| Crystal | Symmetry | System | measured | Functional | Lowest direct QP gap from one-shot GW starting from r2SCAN [eV] | ΔEg (direct minus fundamental, G0W0 from r²SCAN) [eV] |
|---|---|---|---|---|---|---|
| Na3PSe2S2 | Fmm2 | - | - | G0W0@r2SCAN | 3.50 | 0.00 |
| K4BeP2 | R-3m | - | - | G0W0@r2SCAN | 2.53 | 0.03 |
| NaSnP | R3m | start: r²SCAN | - | G0W0@r2SCAN | 1.99 | 0.75 |
| Li3VS4 | I-42m | - | - | G0W0@r2SCAN | 3.32 | 0.15 |
| SnF3 | Fm-3m | start: r²SCAN | - | G0W0@r2SCAN | 6.51 | 0.57 |
| AgAlSe2 | P-4m2 | start: r²SCAN | AgAlSe2 (I-42d): band gap 2.7 eV (powder, diffuse reflectance) | G0W0@r2SCAN | 2.18 | 0.00 |
| γ-MgH2 | Pbcn | - | - | G0W0@r2SCAN | 6.34 | 0.10 |
| B1 CsF | - | start: r²SCAN | - | G0W0@r2SCAN | 9.45 | 0.40 |
| RbCaH3 | Pm-3m | start: r²SCAN | - | G0W0@r2SCAN | 6.22 | 0.00 |
| NaLi2As | P63/mmc | start: r²SCAN | - | G0W0@r2SCAN | 2.00 | 0.00 |
| Sr4SiI4 | C2/m | start: r²SCAN | - | G0W0@r2SCAN | 1.50 | 0.06 |
| Mg3AsCl3 | Pm-3m | start: r²SCAN | - | G0W0@r2SCAN | 4.28 | 0.02 |